* orthorhombic copper metagermanate, point defect Pb_Ge, substitution level 1/8: rVV10 (remark: not the ground state; doubtful: the moment doesn't fit the electron count, so bands are partly filled on this k-mesh) total spin magnetic moment of the cell 7.743 μ_B, highest spin magnetic moment among all atomic sites 0.630 μ_B
* YHfSb (P4/nmm): TM atomic volume 24.4 Å³ per atom
* monoclinic Ti8AlC4 (No. 12): r2SCAN a-axis length 14.97 Å, unit-cell parameter b 3.114 Å, lattice parameter c 10.59 Å
* In2Ga3P5 (C2), neutral P interstitial, 30-atom cell, from the pure elements: LDA (remark: doubtful: it includes the strain energy of another functional's geometry) formation energy 3.00 eV
* tetragonal Na2TlPS4 (100) surface (No. 121), 10.6 Å thick film: r2SCAN conduction band minimum below the vacuum level 2.96 eV
* orthorhombic Ti3Ir2NiIn2Al (010) surface (No. 38), 19.0 Å thick film: HSE12 N(E) within ~0.2 eV of EF 0.248 states/eV per atom
* Zr2TiSi2 (P4/mbm), (100) surface, 3.4 Å film: HISS N(E) within ~0.2 eV of EF 0.650 states/eV per atom
* monoclinic ordered HfS1.75Se0.25 (No. 8), freestanding sheet, 2-layer-thick film: HSE06+D3(BJ) (remark: doubtful) me* 0.43 m_e
* FeCo3Pd2 (P3m1), (11-20) surface, 7.8 Å film: LDA (remark: doubtful: it includes the strain energy of another functional's geometry) surface energy γ 2.57 J m-2
* CsPdO6I (P312), (11-20) surface, 10.3 Å film: HSE06 nearest-neighbor distance averaged over all atoms 1.982 Å, slab thickness d between the centres of the outermost atoms 10.69 Å, shortest interatomic distance 1.756 Å
* InSbSe3, neutral point defect Sb_In in a sheet, 35-atom simulation cell, with respect to the elemental phases: PBEsol formation energy 0.61 eV
* triclinic WMo9Ge4Si2 (No. 1), point defect Sn_Si (next to 10 Mo), substitution level 1/4: HSE06 substitution energy 1.95 eV
* cubic double perovskite strontium aluminum niobate, point defect Pd_Nb, substitution level 1/4: r2SCAN+rVV10 (remark: doubtful: the moment doesn't fit the electron count, so bands are partly filled on this k-mesh) total spin magnetic moment of the cell 0.863 μ_B, highest spin magnetic moment among all atomic sites 0.131 μ_B
* Hf2Mn3Ga (R-3m), Zr substituting for Hf, 1 in 8: r2SCAN+SOC substitution energy 0.09 eV
* Zr3VTe8 (R-3m), As substituting for Te (next to 1 V and 2 Zr), 1 in 16: MACE-MPA-0 (machine-learned potential) (remark: doubtful: it includes the strain energy of another functional's geometry) substitution energy 0.92 eV
* La2HfZrPt2 (Ibam), (001) surface, 4.7 Å film: HSE06 N(E) within ~0.2 eV of EF 0.895 states/eV per atom
* RhNi4 (I4/mmm): PBEsol N(E) within ~0.2 eV of EF 1.670 states/eV per atom, spin polarization near the Fermi level -51.60 %, highest spin magnetic moment among all atomic sites 0.678 μ_B
* trigonal YTlGeBr6 (11-20) surface (No. 149), 10.8 Å thick film: r2SCAN theoretical VBM–CBM gap 3.57 eV
* Ga3AlP2Sb2 (P3m1), neutral Sb vacancy (next to 3 Al and 1 Ga), 32-atom cell, from the pure elements: HSE06 (remark: doubtful: it includes the strain energy of another functional's geometry) formation energy 2.98 eV
* SrCa2CuF8 (P-1), neutral Cu interstitial, 36-atom cell: LDA+U total spin magnetic moment of the cell 2 μ_B, highest spin magnetic moment among all atomic sites 0.517 μ_B
* trigonal PtSSe (No. 164), neutral point defect v_Pt, 24 atoms per supercell: rev-vdW-DF2 N(E) within ~0.4 eV of EF 0.250 states/eV per atom
* Ta2SnO6 (C2/m), (010) surface, 3.8 Å film: mBEEF theoretical Eg^dir 2.207 eV
* monoclinic Sc3Zn7Ga2 (100) surface (No. 12), 12.7 Å thick film: PBEsol surface energy γ 1.21 J m-2
* tolovkite (IrSbS) (P213), F substituting for S, 1 in 8: r2SCAN+D3(BJ)-ATM substitution energy 0.32 eV
* monoclinic SiSe2 (silicon(IV) selenide) (No. 14), point defect Cr_Si (site 1 of 2), substitution level 1/8: MACE-MPA-0+D3(BJ) (machine-learned potential) substitution energy 0.84 eV
* D024 TiPt3 (0001) surface (No. 194), 11.2 Å thick film: PBEsol work function 5.32 eV; vs measured: TiPt3 (Pm-3m): work function 5.02 eV (single crystal, (111) face, ultraviolet photoelectron spectroscopy)
* monoclinic PdAg4Sn (No. 12): optB88-vdW (remark: doubtful: it includes the strain energy of another functional's geometry) formation enthalpy 0.00 eV per atom
* orthorhombic Ca2PtO4 (100) surface (No. 55), 8.6 Å thick film: r2SCAN conduction band minimum below the vacuum level 3.69 eV
* GeSbTe3, point defect Pb_Sb in a sheet, substitution level 1/8: HSE12 N(E) within ~0.4 eV of EF 0.406 states/eV per atom
* MnFe2Co (P-6m2), (11-20) surface, 4.9 Å film: PBEsol N(E) within ~0.2 eV of EF 1.273 states/eV per atom, spin polarization near the Fermi level -26.39 %, highest spin magnetic moment among all atomic sites 3.782 μ_B
* alpha′-CoFe: r2SCAN a-axis length 2.838 Å; vs measured: a = 2.855 Å (CsCl type (B2))
* MgZnGa2Al2O8 (Imm2): vdW-DF-cx formation enthalpy -2.53 eV per atom